* AcCo2P2 in I4/mmm: r2SCAN volume per atom 16.9 Å^3/atom
* ZnTe doped with phosphorus (10^18.9 cm⁻³) and sulfur (10^19.5 cm⁻³) at a growth temperature of 800 °C and an anion share of 0.3: VASP (PBEsol with hybrid band edges) common logarithm of the number of holes per cubic centimeter 18.90, base-10 logarithm of the compensating charge per cubic centimeter 16.89, log10 concentration at the solubility limit (at./cm³) 18.85, supersaturation in energy terms 0.0232 eV
* hexagonal InHf2N in P63/mmc: r2SCAN net spin moment 0.00 Bohr magnetons per atom
* B2 IrHf in Pm-3m: PBE volumetric mass density 17.34 g/cm³, energy above the convex hull of competing phases 96 meV/atom, atomisation energy per atom 7.72 eV atom⁻¹, total DOS at the Fermi energy 0.89 per eV per atom
* Rh6IrPt4 in C2/m: r2SCAN net spin moment 0.00 Bohr magnetons per atom
* trigonal Cd3Pt2 in P-3m1: r2SCAN+rVV10 net spin moment 0.00 Bohr magnetons per atom
* B2 ScZn in Pm-3m: r2SCAN net spin moment 0.00 Bohr magnetons per atom
* hexagonal Ir3ThB2 in P6/mmm: LDA volume per atom 13.5 Å^3/atom [expt.: volume = 13.84 Å³/atom (diffraction)]